Computed values

compound & space group & case & functional & result & experiment \\
\hline
popovite (As$_2$Cu$_5$O$_{10}$) & - & - & r2SCAN & max. atomic moment 0.64 Bohr magnetons; μ$_{0M}$ 0.00 T; energy by which FM order is favored over the best competing order -13 meV per magnetic atom & - \\
tetragonal europium(II) molybdate & #88 & - & r2SCAN+U+rVV10 & formation energy from the elements -2.68 eV/atom & - \\
rhombohedral RbScTe$_2$ & #166 & - & r2SCAN+rVV10 & V/N 33.6 Å³/atom & - \\
tetragonal H$_2$OSr & #129 & - & r2SCAN & elastic shear modulus 34 GPa; elastic modulus (E) 84 GPa & - \\
rhombohedral GeH$_6$K$_2$O$_6$ & #148 & - & r2SCAN+rVV10 & formation energy from the elements -1.49 eV/atom & - \\
orthorhombic BCTa$_2$ & #59 & - & r2SCAN & formation energy from the elements -0.78 eV/atom & - \\
hexagonal AlC$_2$Nb$_3$ & #194 & - & r2SCAN & mean linear thermal expansion coefficient at room temperature within the full quasi-harmonic approximation (r2SCAN) 6.4 ppm/K; fraction of the positive contribution to thermal expansion canceled by modes with negative Grüneisen parameters at room temperature (r2SCAN) 0.00 %; r²SCAN coefficient of thermal expansion along the direction of lowest expansion at room temperature 4.8 ppm/K; largest principal value of the r²SCAN thermal expansion tensor at room temperature 6.9 ppm/K & - \\
trigonal CoF$_9$V$_2$ & #164 & (01$\bar{1}$1) surface plane & r2SCAN & surface energy γ 0.34 J/m² & - \\
Heusler MnRh$_2$Sn & #225 & (110) surface plane & r2SCAN & surface energy γ 1.56 J/m² & - \\
monoclinic As$_2$FeTi$_3$ & #11 & - & a search for other structures (r2SCAN, from learned potentials' guesses) & energy above this phase of the most stable alternative polymorph from a structure search -26 meV/atom & - \\
rhombohedral C$_4$Hf$_3$Nb & #166 & (01$\bar{1}$8) surface plane & r2SCAN & surface energy γ 1.72 J/m² & - \\
Ca2TiSnGe2O10 & P-1 & - & r2SCAN & bulk modulus B$_0$ 115 GPa & - \\
β-O$_4$TeV & - & - & r2SCAN+U & bulk modulus B$_0$ 37 GPa & - \\
triclinic Cs$_2$GeLi$_2$O$_4$ & #2 & - & the RPA on the volume (on r2SCAN's orbitals) & V$_0$ (RPA) 16.51 Å³/atom & volume = 16.72 Å³/atom (diffraction) \\
cubic Cu$_4$ErHg & #216 & - & r2SCAN & density ρ 11.53 g/cc; E$_{compound}$ − E$_{competing}$ phases -47 meV/atom; density of states at the Fermi energy 0.45 per eV per atom & - \\
monoclinic Sb$_5$Y$_6$ & #12 & - & r2SCAN & elastic shear modulus 33 GPa; elastic modulus (E) 83 GPa & - \\